Computed values

Formula & Space group & Case & Theory & Remark & Result & observed \\
\hline
NaLiClBr & R3m & - & PET-MAD-S 1.6 (machine-learned potential) & - & incompressibility 28 GPa & - \\
ZnSiN$_2$ & #160 & - & PBE+D4 & without LO-TO splitting & highest optical phonon frequency at Γ 1006 cm^-1 & - \\
Li$_3$Fe$_3$PdO$_8$ & #166 & (0001) in-plane biaxial strain of +0.8% & r²SCAN & - & length of lattice vector a 5.975 Å; cell parameter along the c axis 14.41 Å; crystal density 4.726 g/cm3; mean nearest-neighbour (NN) spacing 2.050 Å; shortest Li–neighbor distance in the first coordination shell 2.160 Å; d$_{max}$ from Li to its first coordination shell 2.162 Å & - \\
MnB$_2$ & #191 & (11$\bar{2}$0) in-plane biaxial strain of -1.2% & MACE-MPA-0 (machine-learned potential) & not the ground state & atomic volume 7.0 Å³ per atom & unstrained MnB2 (P6/mmm): volume 7.93 Å³/atom (diffraction) \\
Bi2Te2S & - & sheet, +3.6% uniaxial strain along a shortest lattice vector, other dimensions held & HSE & - & calculated energy gap 1.26 eV & - \\
TiSSe & #10 & - & PBE+D3(BJ) & - & formation energy per atom -1.27 eV atom⁻¹ & - \\
rutile-type WO$_2$ & - & - & GGA-PBEsol & - & atomic volume 10.9 Å³ per atom & WO2 (P21/c): volume 11.09 Å³/atom (diffraction) \\
SrH$_4$O$_3$ & #26 & (100) in-plane biaxial strain of -1.6% & PET-OMat-S+D3(BJ) (machine-learned potential) & - & E$_{strained}$ − E$_{unstrained}$ 1.145 meV atom⁻¹; average of the two in-plane principal stresses (tension taken as positive) -1.223 GPa & - \\